Calculated properties

Calculations on ilmenite-type magnesium metagermanate (+0.5% axial strain in the [0001] direction) with r2SCAN yield a lattice constant a of 4.941 Å, a lattice constant c of 13.80 Å, a density of 4.950 g/cm³, a mean distance to the nearest neighbour of 1.898 Å, a shortest distance from Mg to its first shell of neighbours of 2.019 Å and a longest distance from Mg to its first shell of neighbours of 2.174 Å. Experiment gives unstrained MgGeO3 (R-3) a = 4.937, c = 13.741 Å (298 K, X-ray powder diffraction). Experiment gives unstrained MgGeO3 (ilmenite, R-3) a density of 4.97 g/cm³. With r2SCAN+D3(BJ)-ATM, we obtain for Rb2AgAsF6 in Fm-3m an energy of formation of -2.32 eV/atom. With SOGGA11-X, we obtain for SZO in R-3c a computed smallest direct gap of 7.633 eV. Calculations on Sc3Al3P2O6 in C2/m with PBEsol yield a hole mass (harmonic mean over directions) of 0.480 m_e, a shear modulus (Hill average) of 56.90 GPa, a Young's modulus (Hill average) of 148.8 GPa, a highest zone-centre vibration of the computed cell of 623.3 cm⁻¹, a Poisson's ratio (Hill average) of 0.308 and a longitudinal speed of sound in a polycrystal of 7.629 km/s. With PET-OMAD-S (machine-learned potential), we obtain for Ba3Li2Zn in P4/mmm a volume of 37.0 Å³/atom. With MACE-MPA-0 (machine-learned potential), we obtain for Nb3HfCN3 in P4mm a volume of 11.3 Å³/atom. Calculations on Sr3ZnMg3Si2 in P-62m with PBEsol (remark: without LO-TO splitting) yield a top optical phonon of 227 cm-1. Calculations on KScIn2Br6 in R3 with r2SCAN (remark: without LO-TO splitting) yield a top optical phonon of 226 cm-1. With SevenNet-0 (machine-learned potential), we obtain for CoNi2 in I4/mmm (biaxially strained by -1% in the (001) plane) a lowest optical phonon at the zone centre (negative if imaginary) of 160.4 cm⁻¹. With LDA, we obtain for HfSn4S3Se7 in P3m1 (remark: doubtful: it includes the strain energy of another functional's geometry) an energy of formation of -0.57 eV/atom. Calculations on Co2HfSi2 in I4/mmm (under +2.4% shear between [100] and [001]) with PBEsol+DMFT yield a largest lasting moment of a d shell in the paramagnet of 0.119 μB, a largest instantaneous moment of a d shell of 1.347 μB and a mass enhancement of the quasiparticles of 1.235. Calculations on NbPt2Ag in P4/mmm with PET-OMat-S (machine-learned potential) yield a lowest optical phonon at the zone centre (negative if imaginary) of 89.49 cm⁻¹. With LDA, we obtain for LaYO4 in P1 a computed band gap of 2.20 eV. Calculations on Sn2PbSi5 in P-42m with HISS yield a lowest optical phonon at the zone centre (negative if imaginary) of 67.18 cm⁻¹. Calculations on Ti2S in P6_3/mmc with PBEsol (remark: doubtful) yield a resistivity from phonons at 300 K (in the basal plane) of 85.51 μΩ cm, a resistivity from phonons at 300 K (along c) of 131.4 μΩ cm, an electron-phonon coupling constant λ of 0.308 and an electrons' mean free path at 300 K of 2.917 nm. When Ti2S (Pnnm) is measured, the resistivity is 300 μΩ cm (293 K). Calculations on TiS in P63/mmc (+4.5% shear strain between [11-20] and [1-100]) with LDA yield a density of states within about 0.2 eV of the Fermi level of 0.511 states/eV per atom, a mean Fermi velocity of 2.820 10⁵ m/s, an energy relative to the unstrained cell of 5.849 meV/atom and a shear stress of 3.286 GPa.